Within optB88-vdW, a neutral Ga interstitial in GaAl5N4P2 (P3m1) (36-atom cell, from the pure elements) (remark: doubtful: it includes the strain energy of another functional's geometry) is found to have a formation enthalpy of 3.85 eV. Within mBEEF, NaBGeO4 (I-4) is found to have a CBM effective mass of 0.53 m₀. The neutral B interstitial (B_i) in nickel diantimonide (NiSb2) (Pa-3, no. 205) (24-atom simulation cell, Ni-rich chemical potentials) was studied in N12 (remark: doubtful: it includes the strain energy of another functional's geometry), where its formation enthalpy equals 1.21 eV. Within optB88-vdW, Li substituting for Zn in Mg2ZnBN3 (P63/mmc) (1 in 6) (remark: doubtful) is found to have a cell spin magnetic moment of 0.200 Bohr magnetons and a largest local spin magnetic moment μ_spin of 0.050 Bohr magnetons. Within r²SCAN+rVV10, substitutional Pb on the Bi site (PbBi) (site 2 of 3) in AgBi3Br2O4 (Amm2, no. 38) (on 1 of 9 sublattice sites) is found to have a substitution energy E_sub of 1.14 eV. Within PBEsol, CaGa2O7P2 (R32, no. 155) is found to have a directionally averaged hole effective mass (harmonic mean) of 1.868 m₀. Au substituting for Rh in Ru2RhAl3 (P4/mmm) (1 in 4) was studied in r2SCAN, where its cell length a equals 2.998 angstrom, its lattice parameter c equals 8.959 angstrom, its average bond length at the dopant site (8 nearest neighbors) equals 2.699 angstrom and its change in average atomic volume equals 1.402 %. the Ag2GaS4Sr(100) surface (I-42m, no. 121) (13.5-Å-thick slab) was studied in HSE06, where its WF equals 6.40 eV. CuInSc (P63/mmc, no. 194) was studied in PET-OMat-S (machine-learned potential), where its lowest optical-branch frequency at the BZ center (negative for an imaginary mode) equals 23.76 cm⁻¹. Within OFR2, Ni5V (Cmmm, no. 65) is found to have a density of states within about 0.2 eV of the Fermi energy of 1.107 states/eV per atom. When Ga2Te5 (I4/m) is measured, the smallest direct gap is 1.36 eV (film, optical absorption corrected for scattering). Within r²SCAN+D4, digallium pentatelluride (Ga2Te5) (C2/m, no. 12) is found to have a calculated energy gap of 0.58 eV. Mg11NiSr (P-1, no. 2) was studied in PBEsol, where its density of states within about 0.4 eV of the Fermi energy equals 0.516 states/eV per atom. W substituting for Ta (site 1 of 3) in Ta6VC7 (R-3m) (5.56% W) was studied in OFR2, where its density of states within about 0.4 eV of the Fermi energy equals 0.368 states/eV per atom. RuCo5Al6 (Cmmm) was studied in r2SCAN, where its density of states within about 0.4 eV of the Fermi energy equals 0.272 states/eV per atom. PtS4Sn2Te4Ti (Cm, no. 8) was studied in optPBE-vdW, where its formation energy per atom equals -0.49 eV/atom. The (010) surface of Al2Ge2O7 (P21/c) (4.8 Å film) was studied in r2SCAN, where its E_vac − E_CBM equals 4.22 eV. Ag2Se8Sn3 (C2/m, no. 12) was studied in PET-MAD-S 1.6 (machine-learned potential) (remark: without LO-TO splitting), where its highest phonon wavenumber at q = 0 (without LO–TO splitting) equals 233 cm⁻¹. Within rVV10, Se4TeV (C2/m, no. 12) is found to have a cell length a of 12.15 angstrom, a cell length b of 3.711 angstrom, a lattice parameter c of 6.845 angstrom, a ρ_calc of 5.385 g/cm^3, an avg. NN distance r_NN of 2.609 angstrom and an angle between the a and c axes of the conventional cell of 99.03 deg. Within SevenNet-0 (machine-learned potential), substitutional P on the S site (PS) in Ag2GeHgS4 (I-42m, no. 121) (on 1 of 16 sublattice sites) is found to have a substitution energy E_sub of 0.89 eV. Pb substituting for Al (site 2 of 5) in Al5B2P2As5 (R3m) (1 in 15) was studied in PBEsol+D3(BJ) (remark: doubtful: it includes the strain energy of another functional's geometry), where its substitution energy E_sub equals 2.46 eV. ScZrAl (I4mm) was studied in PBEsol (remark: without LO-TO splitting), where its highest phonon wavenumber at q = 0 (without LO–TO splitting) equals 287 cm⁻¹. manganese ditelluride (MnTe2) (P-3m1, no. 164) was studied in r²SCAN+rVV10, where its Poisson's ratio (Hill) equals 0.329. Rh substituting for Cu in chalcopyrite CuGaSe2 (I-42d) (1 in 8) was studied in r2SCAN, where its cell spin magnetic moment equals 2 Bohr magnetons and its largest local spin magnetic moment μ_spin equals 1.181 Bohr magnetons. Within r2SCAN, the neutral H interstitial (H_i) in AgF4Mg (P21/c, no. 14) (supercell size: 24 atoms, reference: pure elements) (remark: doubtful: it includes the strain energy of another functional's geometry) is found to have a formation enthalpy of -1.63 eV. SiTi5 (R32, no. 155) was studied in MACE-MPA-0 (machine-learned potential), where its V/N equals 16.0 Å3/atom. the Co2MoTi3(101) surface (P4/mmm, no. 123) (5.7-Å-thick slab) was studied in HISS (remark: doubtful: it includes the strain energy of another functional's geometry), where its surface energy σ equals 2.88 J/m2. Within DD-PBE0, Mo substituting for V in CsVCl6 (F-43m) (1 in 4) is found to have a cell spin magnetic moment of 1 Bohr magnetons and a largest local spin magnetic moment μ_spin of 0.864 Bohr magnetons. Within EAM (force field), Ag3Cu4 (Cm) is found to have a Hill-averaged shear modulus G_H of 35.62 GPa, an isotropic Young's modulus in the Voigt–Reuss–Hill (VRH) scheme of 97.90 GPa, a Poisson's ratio (Hill) of 0.374, a v_L (polycrystal) of 4.284 km/s, a polycrystalline transverse sound velocity of 1.921 km/s and a Debye temperature derived from elastic moduli of 266.4 K. Within PBEsol, the neutral vanadium vacancy (Vac_V) (next to 4 C and 2 N) in C3Hf2NV2 (Pmmm, no. 47) (supercell size: 32 atoms, reference: pure elements) is found to have a formation enthalpy of 3.85 eV. Substitutional Cd on the Zn site (CdZn) (10-fold site) in Cu2Zn10Zr (P-1, no. 2) (on 1 of 20 sublattice sites) was studied in LDA (remark: doubtful: it includes the strain energy of another functional's geometry), where its substitution energy E_sub equals 1.02 eV. The (110) surface of Ti3Nb2C2N3 (I4/mmm) (8.6 Å film) was studied in HSE06, where its calculated energy gap equals 0.00 eV. PbTa15W16 (I4mm, no. 107) was studied in optB88-vdW, where its density of states within about 0.4 eV of the Fermi energy equals 0.697 states/eV per atom.